Simulation summary

Task: estimate the r2SCAN result for Sr$_2$NbO$_4$ (I4/mmm) (remark: without LO-TO splitting).
Answer: highest-frequency Γ mode without LO–TO splitting 626 cm-1

Q: What does PBEsol give for TiAg$_3$ (P6$_3$/mmc) (ε$_{biax}$ = -2% in the (0001) plane)?
A: The computed electronic band gap is 0.00 eV.

Q: What does PBEsol give for In$_2$Au$_4$AsBi (Fmmm) (with the lattice vectors of In$_2$Au$_4$SbBi)?
A: The frequency of the lowest Γ-point optical mode (negative values denote imaginary frequencies) is 14.83 cm-1.

Task: estimate the r2SCAN result for ordered BaZn$_{0.5}$Cd$_{0.5}$ (P4/mmm) (remark: doubtful).
Answer: bulk resistivity × MFP, directional mean 15.69 10⁻¹⁶ Ω m²

Task: estimate the HSE06 result for Rb$_2$Ba$_2$AsSb (P4mm).
Answer: mean atomic volume 47.9 Å3/atom

Task: estimate the r2SCAN result for ordered PtS$_{0.75}$Se$_{1.25}$ (P3m1) (under biaxial strain of +3% in the (0001) plane, other dimensions fixed) (remark: doubtful: the gap is so narrow that the bands may be crossed or inverted).
Answer: computed direct gap E$_g$,dir 0.547 eV

Task: estimate the HSE06 result for Ba$_2$Zn$_2$GePb (Amm2).
Answer: DOS near E$_F$ (about ±0.4 eV) 0.258 states/eV per atom

Task: estimate the r²SCAN+D3(BJ) result for P$_2$S (P2$_1$/m).
Answer: effective mass of electrons 0.34 m0

Task: estimate the optB88-vdW result for fluorite-type PtSn$_2$ (Fm$\bar{3}$m) (ε$_{biax}$ = -1% in the (111) plane).
Answer: computed electronic band gap 0.00 eV

Task: estimate the PET-OMat-S (machine-learned potential) result for In3GaAs4 (R3m).
Answer: formation energy -0.24 eV per atom

Q: What does rev-vdW-DF2 give for t-HfO$_2$ (ε$_{biax}$ = -2.4% in the (100) plane)?
A: The mean atomic volume is 10.7 Å3/atom.
Experimentally, unstrained HfO2 (P21/c) has a volume of 11.53 Å³/atom (diffraction).

Q: What does r2SCAN give for Cr$_2$NiPt$_5$ (I4/mmm)?
A: The DOS near E$_F$ (about ±0.4 eV) is 0.945 states/eV per atom, the near-E$_F$ spin polarization is 32.42 %, the Γ-point frequency of the computational cell's topmost phonon branch is 241.3 cm-1, the largest on-site spin moment is 3.131 μ_B and the mixing energy relative to CrPt$_3$ and CrNi$_3$ in the Pm$\bar{3}$m structure is -33.77 meV atom⁻¹.

Q: What does PBEsol give for Hf$_2$GeN$_4$ (I$\bar{4}$2d) (-2.4% [001] uniaxial strain)?
A: The E$_{strain}$ is 6.030 meV atom⁻¹ and the uniaxial stress σ (positive in tension) is -6.525 GPa.

Task: estimate the evGW0@PBEsol result for Al6As5Sb (P-4m2).
Answer: computed direct gap E$_g$,dir 1.701 eV

Q: What does rVV10 give for SnCdSeTe (Pmc2$_1$)?
A: The mean atomic volume is 29.8 Å3/atom.

Q: What does RS-DDH give for Rb$_2$KInBr$_4$ (P2/m)?
A: The computed electronic band gap is 5.09 eV.

Q: What does MACE-MPA-0 (machine-learned potential) give for Sc$_4$BSe$_3$ (Cmmm) (remark: without LO-TO splitting)?
A: The highest-frequency Γ mode without LO–TO splitting is 470 cm-1.

Task: estimate the mBJ result for AgPbP (R3m) (remark: doubtful).
Answer: hole conductivity effective mass (directional harmonic mean) 0.311 m0

Q: What does HSEsol+SOC give for PtV$_2$Si$_2$ (P4/mbm)?
A: The computed electronic band gap is 0.00 eV.

Task: estimate the SevenNet-l3i5 (machine-learned potential) result for MgFePt$_2$ (P4/mmm) (ε$_{biax}$ = +0.5% in the (001) plane) (remark: doubtful: it relaxed to a cell whose proportions differ from the given one's by over 8%; without LO-TO splitting).
Answer: highest-frequency Γ mode without LO–TO splitting 339 cm-1

Q: What does HSE06 give for BaCd$_5$ (P6/mmm)?
A: The formation energy is -0.27 eV per atom.

Task: estimate the PET-OMat-S (machine-learned potential) result for MgZn$_7$S$_4$Se$_4$ (P3m1).
Answer: isotropic shear modulus μ (Hill approximation) 28.21 GPa, Young's modulus (Voigt–Reuss–Hill average) 73.15 GPa, elastic constant C$_{11}$ 99.82 GPa, elastic constant C$_{12}$ 43.84 GPa, elastic constant C$_{13}$ 34.02 GPa and elastic constant C$_{33}$ 115.7 GPa

Q: What does PET-OMAD-S (machine-learned potential) give for L12 NbAl$_3$?
A: The polycrystalline longitudinal sound velocity is 6.018 km/s, the isotropic aggregate V$_S$ is 3.014 km/s and the Debye temperature (elastic) is 403.4 K.

Task: estimate the HSE06 result for LaNi2P2 (I4/mmm).
Answer: DOS near E$_F$ (about ±0.4 eV) 0.279 states/eV per atom